Calculations on tetragonal WO3 (space group P4/ncc) (-3% biaxial strain in the (100) plane) with PBE yield an atomic volume of 13.5 Å³/atom. In experiments on unstrained WO3 (P4/ncc), the volume is 13.74 Å³/atom (diffraction).
Calculations on Mo2TiNb (space group Fm-3m) with PET-MAD-S 1.6 (machine-learned potential) yield a shear modulus (VRH average) of 39.22 GPa, an E_VRH of 108.1 GPa, a single-crystal elastic constant C11 of 213.4 GPa, a single-crystal elastic constant C12 of 116.2 GPa, a single-crystal elastic constant C44 of 33.96 GPa and a polycrystalline Poisson's ratio ν (Hill average) of 0.379.
Calculations on Pd2LaGe2 (space group I4/mmm) with MS2 yield a calculated energy band gap of 0.00 eV. In experiments on it, the band gap is 0 eV (a metal, no gap).
With PBEsol, we obtain for L12-ordered PtFe3 a single-crystal elastic constant C12 of 165.1 GPa, a single-crystal elastic constant C44 of 101.3 GPa, a maximum spin magnetic moment on a single atom of 2.609 μB, a polycrystalline Poisson's ratio ν (Hill average) of 0.355, a polycrystalline longitudinal sound velocity of 4.633 km s⁻¹ and a vt (polycrystal) of 2.199 km s⁻¹. Experiment gives it an ordered moment of 2.7 μB (for Fe).
Calculations on a nanosheet of ordered W0.5Mo0.5Se2 (uniaxial Δa/a0 = +2.25%, with a the shortest lattice vector) with PBEsol yield a hole effective mass mh* harmonically averaged over directions of 0.515 m_0, a strain energy of 5.302 meV/atom and a uniaxial stress (tension positive) of 2.401 N/m.
Calculations on InAg (space group P4/mmm) (starting from the P4/mmm structure) with PBEsol yield a formation energy of 0.00 eV per atom.
With PBEsol, we obtain for Ga5AlN5P (space group P3m1) a unit-cell parameter a of 3.260 Å, a lattice parameter c of 16.22 Å, a density of 5.304 g/cc, a ⟨dNN⟩ of 1.970 Å, a shortest bond length from Al to its first coordination sphere of 1.897 Å and a first-shell Al bond distance (max.) of 1.960 Å.
Calculations on Al3GaCdZnO8 (space group R3m) with HSE06@PBE yield a calculated minimum direct band gap of 4.559 eV.
Calculations on NaPSeTe (space group R3m) with PET-MAD-S 1.6 (machine-learned potential) (remark: without LO-TO splitting) yield a highest Γ-point phonon frequency of 314 cm-1.
With PBE, we obtain for rock-salt SrTe (space group Fm-3m) a calculated energy band gap of 1.77 eV. As measured, it has a smallest direct gap of 3.6 eV (optical spectroscopy).
Calculations on Bi2Ba2Se5 (space group P-3m1) with rev-vdW-DF2 yield a bulk modulus K of 38 GPa.
Calculations on SnSiO4 (space group Cmmm) (+3% biaxial strain in the (001) plane, other dimensions held) with PBEsol yield an ε(0) of 14.9.
Calculations on GeSi2 (space group P-3m1) with r2SCAN yield a lowest zone-centre optic mode frequency (negative when imaginary) of 77.62 cm-1.
Calculations on In2Cu3Ni3 (space group R3m) (at a pressure of 3 GPa) with PBEsol yield an atomic volume of 12.8 Å³/atom.
Calculations on Pb4SSeTe2 (space group Pmm2) (biaxially strained by -0.8% in the (010) plane) with PBE yield a strain energy of 1.576 meV/atom and a mean in-plane stress σ∥ (positive = tensile) of -1.014 GPa.
Calculations on Mg3PAs (space group Pmm2) (biaxially strained by +3% in the (010) plane) with SevenNet-l3i5 (machine-learned potential) yield a strain energy of 13.89 meV/atom and a mean in-plane stress σ∥ (positive = tensile) of 3.082 GPa.